Crystal; Symmetry; System; Method; Remark; Result; measured
magnesium monoxide (MgO); -; -; CHGNet 0.3.0 (machine-learned potential); -; volume per atom 10 Å3/atom; volume 9.33 Å³/atom (298 K, diffraction)
Ag3 Al8 Cu1; C222, #21; +1.6% isotropic strain within the (001) plane; EAM (force field); -; volume per atom 18 Å3/atom; -
potassium iodide (KI); Fm-3m, #225; -; GW (G0W0 from PBE); -; theoretical minimum direct band gap 6.277 eV; band gap 6.2 eV (rocksalt)
Ag1 W2; Fmmm, #69; uniaxial strain ε = +1.5% along [100]; SCAN; -; "average DOS within approximately ±0.2 eV of the Fermi level 0.672 states/eV per atom; avg. Fermi velocity vF 5.472 10⁵ m/s"; -
Ni1 Pt1 Si1; I-4m2, #119; lattice fixed to that of PtPdSi; DFT (PBEsol); -; net magnetization 0.0 μ_B/atom; -
CsBaI3; Pm-3m; -; DFT (PBE); -; lowest zone-center optical phonon frequency (negative if imaginary) -25.47 1/cm; -
Ga2 In1 N3; R3, #146; -2.4% isotropic strain within the (0001) plane; GFN1-xTB (tight binding); -; "strain-induced change in total energy 9.515 meV/atom; average in-plane stress (tensile positive) -4.610 GPa"; -
α-copper indium selenide; -; at 2 GPa; DFT-LDA; -; volume per atom 23 Å3/atom; CuInSe2 (I-42d) at ambient pressure: volume 24.26 Å³/atom (diffraction)
GeSi2O6; C2; +2.4% biaxial strain in the (001) plane; DFT (PBE); -; electron effective mass 0.55 m₀; -
Ag2SnCl6; P4/mnc; -; DFT-LDA; -; electron effective mass 0.41 m₀; -
O6 Pb2 Sc1 Ta1; Amm2, #38; uniaxial strain ε = +0.5% along [001]; DFT (PBEsol); -; "cell parameter a 8.076 Å; cell length b 5.757 Å; lattice constant c 5.868 Å; density 8.963 g cm⁻³; mean NN distance 2.040 Å; shortest bond length from Ta to its first coordination sphere 1.890 Å"; -
Ga1 Li1 Mo2 O8; P-1, #2; under biaxial strain of -3.6% in the (010) plane, other dimensions fixed; DFT (PBEsol); -; electron effective mass 3.87 m₀; -
lead(II) titanate (PbTiO3); P4mm, #99; -; MACE-MPA-0+D3(BJ) (machine-learned potential); -; volume per atom 13 Å3/atom; volume 12.67 Å³/atom (158 K, diffraction)
V2Al5; P4/mbm; -; SCAN; -; average DOS within approximately ±0.4 eV of the Fermi level 0.542 states/eV per atom; -
Ti3MoSi3Ge; Pm; +1.5% biaxial strain in the (001) plane; DFT (PBE); -; volume per atom 15 Å3/atom; -
Au1 Ga1 S1 Te1; Aem2, #39; -; DFT (PBE); doubtful: it includes the strain energy of another functional's geometry; formation energy from the elements -0.2 eV per atom; -
Ba1 P2 Pb2; P-3m1, #164; -; HSEsol; -; theoretical minimum direct band gap 0.470 eV; -
I3 K1 Sr1; Pm-3m, #221; at 1.5 GPa; PET-MAD-S 1.6 (machine-learned potential); -; volume per atom 47 Å3/atom; -
Ga6 Mg1 Pd1; P4/mmm, #123; -; DFT (PBE); -; volume per atom 19 Å3/atom; -
Ge2 N4 Si1; P21/m, #11; at 4 GPa; PET-OMat-S (machine-learned potential); -; volume per atom 12 Å3/atom; -
Au6 Na1 Rb1 S4; Cm, #8; -; DFT (PBE); -; electron effective mass 0.35 m₀; -
Ba2 O1 Te1; P3m1, #156; at 4.5 GPa; DFT (PBE); -; volume per atom 35 Å3/atom; Ba2 O1 Te1 (P4/nmm) at ambient pressure: volume 31.49 Å³/atom (200 K, diffraction)
Li1 O2 Sb1; P4mm, #99; uniaxial strain ε = +0.8% along [110]; DFT-LDA; -; volume per atom 14 Å3/atom; -
As1 In5 P4; I-4m2, #119; -; DFT (PBE); -; theoretical electronic band gap 0.2 eV; -
Ge1 N8 Si5; I-4, #82; +1% isotropic strain within the (001) plane; DFT (PBEsol); -; "strain-induced change in total energy 2.044 meV/atom; average in-plane stress (tensile positive) 3.368 GPa"; -
Ga3 In5 Te8; C2, #5; +1.6% isotropic strain within the (100) plane; DFT (PBEsol); -; "longest In bond length in the first coordination shell 3.257 Å; out-of-plane strain normal to (100) -0.720 %"; -
GeSb2S4; -; sheet; DFT-LDA; doubtful; electron work function 6.2 eV; -
Cd2 Hf1 O6 Sn1; C2/m, #12; -; r2SCAN meta-GGA; -; mean distance d_avg of the 5 nearest atoms from the Cd site 2.329 Å; -
Mo1 O6 Pb2 Ti1; P4/mmm, #123; -; DFT (PBEsol); -; formation energy from the elements -2.0 eV per atom; -
Ti2IrCo5; Amm2; -; DFT (PBE); -; theoretical electronic band gap 0.0 eV; -
B2 NbRu; -; -; r2SCAN meta-GGA; -; "density 10.21 g cm⁻³; mean NN distance 2.736 Å; cell parameter a 3.159 Å; mean distance d_avg of the 8 nearest atoms from the Nb site 2.736 Å"; a = 3.184 Å (diffraction)
Sr4CoWO8; Cmmm; -; r2SCAN meta-GGA; -; largest local magnetic moment (spin contribution) 2.690 μB; -